ordered Mg0.25Cd0.25Zn0.5S (P3m1), (11-20) surface plane, 6.0 Å film
functional: GGA-PBE
ionization potential: 6.1 eV

MnP-type PtGe (Pnma)
functional: GGA-PBEsol
lattice constant a: 5.741 Å
lattice constant b: 3.696 Å
lattice constant c: 6.099 Å
density: 13.74 g/cm³
mean distance to the nearest neighbour: 2.488 Å
shortest distance between two atoms: 2.488 Å
measured: a = 5.719, b = 3.697, c = 6.084 Å (diffraction, on the paper's own axes)

NbIr3 (Pm-3m)
functional: RPBE
remark: doubtful: it includes the strain energy of another functional's geometry
energy of formation: -0.6 eV per atom

TiMoN2O2 (C2/m)
functional: GGA-PBEsol
volume: 12 Å³ per atom

MoTe2, As incorporated on the Te sublattice (As_Te) in a sheet, 7.14% As
functional: GGA-PBE
remark: doubtful
work function: 5.0 eV

Ti2Ag (I4/mmm), Zn substituting for Ag, 1 in 9
functional: GGA-PBEsol
density of states within about 0.4 eV of the Fermi level: 0.804 states/eV per atom

NaLiCO3 (C2/m)
functional: GGA-PBE
density: 2.172 g/cm³
mean distance to the nearest neighbour: 1.594 Å
lattice constant a: 8.569 Å
lattice constant b: 5.485 Å
lattice constant c: 6.123 Å
β of the conventional cell: 107.2 °

YCrO3 (Pnma), (100) surface plane, 5.5 Å film
functional: GGA-PBEsol
remark: not the ground state
electron affinity: 3.4 eV

Ga3Te4 (I41/amd), Sn incorporated on the Ga sublattice (Sn_Ga) (6-fold site), 1 in 12
functional: LDA
density of states within about 0.4 eV of the Fermi level: 0.323 states/eV per atom

TaTiRu2 (Pmma), (100) surface plane, 4.4 Å film
functional: LDA
remark: doubtful: it includes the strain energy of another functional's geometry
surface energy: 2.5 J/m²

θ-Al2O3 (C2/m), (001) surface, 11.0 Å film
functional: GGA-PBE
surface energy: 1.4 J/m²
measured: Al2O3 (phase not stated): mean surface energy = 0.905 J/m² (face)

MgPbO3 (R3c), (11-20) surface, 5.4 Å film
functional: MACE-MPA-0+D3(BJ) (machine-learned potential)
surface energy: 1.3 J/m²